crystal  symmetry  system  lab value  functional  remark  result
AgIrS2  P-3m1  on the lattice of NaIrS2  -  GW (G0W0 from HSE06)  -  calculated Eg (direct) 1.493 eV
ordered Zr0.25Ti0.75O2  Cm  -  -  DFT (PBEsol)  -  calculated Eg (direct) 2.990 eV
SrPbSnO4  Cmcm  -  -  hybrid DFT (HSE06)  -  calculated Eg (direct) 4.091 eV
delafossite CuGaO2  -  +3.38% shear deformation between [1-100] and [0001]  unstrained CuGaO2 (Pna21): band gap 1.47 eV (powder, diffuse reflectance absorption edge)  LDA (VWN)  -  calculated Eg (direct) 1.644 eV
Al4GaN2P3  R3m  -1.6% (10-10) biaxial strain  -  hybrid DFT (HSE06)  -  calculated Eg (direct) 0.493 eV
Pb2SSnTe2  Imm2  -  -  hybrid DFT (HSE06)  -  calculated Eg (direct) 0.521 eV
Al2MgP2  P63/mmc  -  -  DFT (r2SCAN)  doubtful: the gap is so narrow that the bands may be crossed or inverted  calculated Eg (direct) 1.906 eV
MgZn3Te4  P-43m  -  MgZn3Te4 (alloy, F-43m): band gap 2.4 eV (UV-vis-NIR transmittance)  HISS  -  calculated Eg (direct) 2.689 eV; harmonic average of the effective mass of holes over crystal directions 0.283 mₑ; shear modulus (VRH average) 22.10 GPa; E_Hill 57.46 GPa; elastic stiffness coefficient c11 67.36 GPa; elastic stiffness coefficient c12 38.24 GPa
ordered Cd0.8Mg0.2Se  I-4  -  -  hybrid DFT (HSE06)  -  calculated Eg (direct) 1.903 eV; harmonic average of the effective mass of holes over crystal directions 0.326 mₑ
Li4WO5  I4  -  Li4WO5 (P-1): optical gap 4.12 eV (powder, absorption onset in UV-Vis diffuse reflectance)  DSH  -  calculated Eg (direct) 6.475 eV
Ba2O10P2U  C2/m  -  -  LDA+U  -  calculated Eg (direct) 3.338 eV
C6H8N2O3  C2/c  at 1.5 GPa  -  HSE06+D3(BJ)  -  calculated Eg (direct) 4.484 eV
Ag2NbO4Tl  I-42m  at the lattice parameters of Na2TlNbO4  -  evGW@r2SCAN  -  calculated Eg (direct) 3.876 eV
C6H16Ga2Cl4N2  P-1  at the lattice parameters of C6H16Al2Cl4N2  -  sX-LDA  -  calculated Eg (direct) 5.930 eV
O3PbZn2  Immm  pressurized to 2.5 GPa  -  DD-RSH-CAM+SOC  -  calculated Eg (direct) 3.017 eV
Ba2Bi2O5  P21/c  +0.75% uniaxial strain parallel to [010]  -  DFT (LDA)  -  calculated Eg (direct) 1.952 eV